Simulation summary

SbF3 [C2/c]
functional: HSE06+D3
atomic volume: 18.3 Å³/atom
observed: SbF3 (Ama2): volume 16.76 Å³/atom (diffraction)

Pb(OH)I [Pnma]
functional: r2SCAN+rVV10
atomic volume: 21.4 Å³/atom
observed: volume 21.56 Å³/atom (diffraction)

Li2MgGeSe4 [I-4]
functional: r2SCAN
atomic volume: 24.4 Å³/atom

LaCl2 [I4/mmm]
functional: r2SCAN+rVV10
atomic volume: 24.8 Å³/atom

Li2AgAu [Fm-3m]
functional: r2SCAN
atomic volume: 15.1 Å³/atom

SrSb2S2 [C2/m]
functional: r2SCAN
atomic volume: 30.7 Å³/atom

LiWO3(OH)·H2O [P21]
functional: r2SCAN+rVV10
atomic volume: 9.2 Å³/atom

LaB2C4 [Cmmm]
functional: r2SCAN
atomic volume: 11.5 Å³/atom

Ru2H [P-31m]
functional: r2SCAN
atomic volume: 9.7 Å³/atom

RaTaN2 [P4/nmm]
functional: r2SCAN+rVV10
atomic volume: 22.4 Å³/atom

Zr3Ir [I-42m]
functional: r2SCAN+rVV10
atomic volume: 20.6 Å³/atom
observed: volume 20.59 Å³/atom (diffraction)

LiAlCl4 [I-4]
functional: r2SCAN+rVV10
atomic volume: 24.9 Å³/atom
observed: LiAlCl4 (P21/c): volume 24.63 Å³/atom (diffraction)

NaSrP [P-62m]
functional: r2SCAN
atomic volume: 25.4 Å³/atom

KCuTiS3 [Pnma]
functional: r2SCAN
atomic volume: 20.6 Å³/atom

LiBCl4 [I-4]
functional: r2SCAN
atomic volume: 23.4 Å³/atom

ordered W0.5Mo0.5Te2 [Pm], spin polarisation off
functional: HSE06
atomic volume: 27.7 Å³/atom

La2IO6Cl [P21/c]
functional: r2SCAN
atomic volume: 16.6 Å³/atom

CuCrO2 [Pnma]
functional: r2SCAN+U
atomic volume: 10.3 Å³/atom
observed: CuCrO2 (R-3m): volume 10.91 Å³/atom (diffraction)

LaAsTe [Pnma]
functional: r2SCAN+rVV10
atomic volume: 28.5 Å³/atom
observed: volume 28.05 Å³/atom (153 K, diffraction)

Rb3TaO4 [P213]
functional: r2SCAN+rVV10
atomic volume: 21.2 Å³/atom

Sc2Ir2CdSb2 [P-4m2]
functional: r2SCAN+rVV10
atomic volume: 19.4 Å³/atom

ScCu2Tl [Fm-3m]
functional: r2SCAN
atomic volume: 16.4 Å³/atom

SnCN2 [R-3m]
functional: r2SCAN
atomic volume: 16.2 Å³/atom

BiSbS3 [R3m]
functional: r2SCAN
atomic volume: 26.4 Å³/atom